Calculated properties

[DFT-PBE] 1T-TaS2 (space group P-3m1), sheet, 1 layer: DOS within ~0.2 eV of EF = 0.475 states/eV per atom
[DFT (LDA)] rhombohedral PdNi (space group R3̄m, no. 166): magnetic moment per atom = 0.5 μ_B/atom
[PBE+D3(BJ)] hexagonal Sr₂Ag₂AsPb (112̄0) (space group P6̄m2, no. 187), 7.1 Å film: surface formation energy = 1.0 J/m^2
[PBE+D3] orthorhombic Si₂CGe (110) (space group Pmc2₁, no. 26), 9.0 Å film: ionization energy = 4.9 eV
[DFT-PBEsol] monoclinic Sc₄Y₃LaO₁₂ (space group Pm, no. 6): mixing enthalpy with respect to Pnma LaScO₃ and Pnma YScO₃ = 7.602 meV/atom
[DFT-r2SCAN] monoclinic Si₅C₃Ge₂ (space group Cm, no. 8), Bi-on-Si substitution (Bi_Si) (site 5 of 5), 1 in 15 (remark: doubtful): substitution energy E_sub = 2.4 eV
[DFT-r2SCAN] monoclinic hafnium titanate (010) (space group Pc, no. 7), 9.9 Å film: computed lowest direct bandgap = 3.522 eV
[PET-OMAD-S (machine-learned potential)] CdMg5Te6 (space group C2), Al substituting for Mg (site 3 of 3), 1 in 15: substitution energy E_sub = 1.1 eV
[DFT-PBEsol] hexagonal Ga₃PAs₂ (space group P6₃mc, no. 186), In-on-Ga substitution (In_Ga) (next to 4 As), 1 in 18: lattice constant a = 3.951 Å, c = 19.57 Å, doped-site bond distance d_avg, averaged over the 4 nearest neighbours = 2.578 Å, volume change per atom = 1.268 %
[PET-OMAD-S (machine-learned potential)] tetragonal Rh₂CuS₄ (space group I4₁/amd, no. 141), neutral vacancy on the Cu sublattice (V_Cu), 28-atom cell, from the pure elements: E_f = 1.6 eV
[DFT-PBE] rhombohedral TiTaCAl (112̄0) (space group R3m, no. 160), 6.1 Å film: surface formation energy = 2.5 J/m^2
[PBE+D3(BJ)] 3R-TaSe2 (space group R3m), sheet, 2 layers: work function φ = 5.4 eV; vs expt.: TaSe2 (P63/mmc): work function = 5.5 eV (film, 4 layers, in-situ ultraviolet photoemission)
[PBEsol+D3] monoclinic CdMgCl₄ (space group C2/m, no. 12): E_form = -1.7 eV/atom
[DFT-PBEsol] tantalum nitride, thin film exposing the (112̄0) face, about 7 Å thick, with W for the outermost Ta: mean nearest-neighbour distance = 2.123 Å, separation of the outermost nuclei along the surface normal = 5.555 Å, separation between a replacement atom and the closest atom in the rest of the thin film = 2.030 Å
[DFT-r2SCAN] orthorhombic ZrSSe (110) (space group Imma, no. 74), 8.0 Å film: surface formation energy = 0.5 J/m^2
[DFT-PBE] tetragonal CrWN₂ (space group I4mm, no. 107): lattice constant a = 2.772 Å, c = 11.42 Å, density ρ = 9.985 g/cm3, mean nearest-neighbour distance = 2.024 Å, shortest interatomic distance = 2.015 Å